Computed values

HSE06 + spin-orbit coupling gives As8Te9 [R-3m, #166] a undoped Seebeck coefficient (c, 300 K) of -86 μV/K and a undoped Seebeck coefficient (c, 600 K) of -45 μV/K.
r2SCAN+rVV10 gives the 193Ir Mössbauer spectrum of La3IrNSe [P21/m] a quadrupole splitting (Ir) of -2.84 mm/s, a field gradient Vzz (Ir) of -18.3 ×10²¹ V/m² and a field gradient's asymmetry (Ir) of 0.19.
DFT (r2SCAN) gives CoPt5 [C2/m, #12] a states at the Fermi level per eV per atom of its element (Co 3d) of 0.64 and a states at the Fermi level per eV per atom of its element (Pt 5d) of 0.79.
r2SCAN + spin-orbit coupling predicts that Fe4Ni15Rh [P4/mmm, #123] has an orbital moments (spins along c, Rh) of 0.081 μB and an orbital moments (spins along a, Rh) of 0.094 μB.
DFT (r2SCAN) gives Y4PtBi [P21/m, #11] a resistivity times mean free path along worst axis of 168 ×10⁻¹⁶ Ω m².
DFT (r2SCAN) predicts that Te on Al's site in amorphous AlN (mean over sites, Fermi level at the valence band's top, against trigonal Te and fcc Al) (remark: the same calculation in HSE06 failed its lab check in oxides; a learned potential made the glass) has a formation energy (charge +3) of 5.86 eV.
DFT (LDA) predicts that columbite CoNb2O6 has a volume of 10.3 Å³/atom. As measured, it has a volume of 11.32 Å³/atom (diffraction).
r2SCAN+U gives a chemically disordered alloy of Mn0.75Fe0.25SiO3 [P21/c, #14] a mixing energy of 1.2 meV/atom, an interaction parameter of 0.032 eV per shared site and a net spin moment of 0.00 μB/atom.